Calculated properties

DFT-PBEsol gives monoclinic ordered RuGe$_{0.5}$Si$_{0.5}$ (P2$_{1}$, no. 4) a volume of 13 Å³ per atom.
GFN1-xTB (tight binding) predicts that Si3Ge (Cc) has a volume of 21 Å³ per atom.
PET-OMAD-S (machine-learned potential) gives tetragonal LaBC (I4mm, no. 107) a volume of 18 Å³ per atom.
MACE-MPA-0 (machine-learned potential) predicts that monoclinic Na$_{8}$TiSn$_{3}$O$_{12}$ (C2, no. 5) has a volume of 12 Å³ per atom.
DFT-PBE gives tetragonal Mg$_{2}$CdO$_{3}$ (I4/mmm, no. 139) a volume of 11 Å³ per atom.
MACE-MPA-0 (machine-learned potential) gives rhombohedral GaAlO$_{3}$ (R3c, no. 161) a volume of 9 Å³ per atom.
SevenNet-l3i5 (machine-learned potential) predicts that hexagonal HfWN$_{2}$ (P$\bar{6}$m2, no. 187) (remark: doubtful: it relaxed to a cell whose proportions differ from the given one's by over 8%) has a volume of 11 Å³ per atom.
In experiments on HfO2 (P21/c), the volume is 11.53 Å³/atom (diffraction). DFT-PBEsol predicts that monoclinic HfO2 (P21/c) has a volume of 11 Å³ per atom.
Measurements on Sc (P63/mmc) find a volume of 25.00 Å³/atom (diffraction). DFT-PBE predicts that hcp Sc has a volume of 25 Å³ per atom.
r2SCAN+D3(BJ) gives Zr4Se3S5 (P1) a volume of 21 Å³ per atom.
DFT (r2SCAN) predicts that zinc-blende GaSb has a volume of 29 Å³ per atom.
DFT (r2SCAN) gives monoclinic B$_{4}$N$_{3}$P (Cm, no. 8) a volume of 7 Å³ per atom.